We ran r2SCAN+rVV10 on a gold-on-antimony substitution (5-fold site) in orthorhombic Sb2S3 (substituted fraction x = 1/16) and found that its cell length a is 11.61 Å, its lattice constant b is 3.806 Å, its c is 11.19 Å, its average distance from the dopant site to its 5 nearest neighbors is 2.513 Å and its relative change in volume per atom is 0.150 %. When the (111) face of cubic SnRh3 [Pm-3m] (4.5 Å thick film) is calculated with WC, the mean density of states in a window of roughly ±0.2 eV centred on EF is 1.338 states/eV per atom. When a neutral hafnium vacancy defect in tetragonal Cu2TiHfGe4 [P4mm] (32-atom cell, chemical potentials of the pure elements) is calculated with MACE-MPA-0 (machine-learned potential), the energy of formation is 3.05 eV. We ran TM on a neutral oxygen vacancy defect in orthorhombic ZnLa3O [Imma] (supercell of 30 atoms) and found that its mean density of states in a window of roughly ±0.4 eV centred on EF is 0.835 states/eV per atom. We ran r2SCAN+rVV10 on SO3 [P21/c] and found that its lattice constant b is 4.020 Å. In the lab, it shows a = 6.2, b = 4.06, c = 9.31 Å (X-ray diffraction, on the paper's own axes). When a thallium-on-silicon substitution in trigonal InSiTe3 [P-31m] (with 25% thallium) is calculated with rVV10 (remark: doubtful), the net magnetic moment of the simulation cell (spin only) is 0.373 μ_B and the maximum site-projected spin moment is 0.031 μ_B. When a neutral europium vacancy defect in monoclinic EuRbAsS3 [P2_1/c] (supercell of 24 atoms) is calculated with DFT-HSE06, the calculated largest spacing between adjacent energy levels near the Fermi level is 1.952 eV, the calculated HOMO-LUMO energy gap ΔEHL is 0.102 eV, the net magnetic moment of the simulation cell (spin only) is 19 μ_B and the maximum site-projected spin moment is 6.561 μ_B. In experiments on undoped EuRbAsS3 (P21/c), the band gap is 2.0 eV. When Ca2Pb4Se3S3 [Pmmm] is calculated with N12-SX, the strong optical absorption onset E_onset at 10 μm⁻¹ is 2.570 eV, the optical reflectance for 589 nm light is 32.65 %, the RI at 589 nm is 3.665, the extinction coefficient κ (λ = 589 nm) is 0.044, the RI at 193 nm is 1.493 and the extinction coefficient κ (λ = 193 nm) is 2.063. When a freestanding sheet of monoclinic Sn4TaS5Se5 [Cm] (2L) is calculated with rVV10, the calculated band gap Eg is 0.00 eV. When the (001) surface of WCr2 [I4/mmm] (8.8 Å film) is calculated with SCAN+rVV10, the vacuum work function is 4.21 eV. We ran rVV10 on a chlorine-on-selenium substitution (6-fold site) in monoclinic Bi8Se3 [C2/m] (substituted fraction x = 1/9) (remark: doubtful) and found that its energy of substitution is -0.52 eV. When a neutral selenium vacancy defect (site 4 of 6) in monoclinic MoWTaSe6 [Cm] (27-atom cell, chemical potentials of the pure elements) is calculated with DFT (LDA) (remark: doubtful: it includes the strain energy of another functional's geometry), the energy of formation is 3.20 eV. We ran HSEsol+SOC on the (100) face of tetragonal VAuAg2S4 [I-42m] (13.8 Å thick film) (remark: doubtful: this k-mesh is coarse for a metal) and found that its E_vac − E_VBM is 6.25 eV. We ran DFT-HSE06 on the (110) face of tetragonal ordered InP0.5Sb0.5 [I-42d] (4.4 Å thick film) and found that its calculated direct gap Eg,dir is 2.258 eV. When Ga substituting for Si (4-fold site) in Co3Si7 [Im-3m] (1 in 28) is calculated with DFT-PBEsol (remark: doubtful), the energy of substitution is 0.00 eV. We ran optB88-vdW on monoclinic Hg2MgS3 [Cm] (remark: doubtful: it includes the strain energy of another functional's geometry) and found that its ΔEf is -0.66 eV atom⁻¹.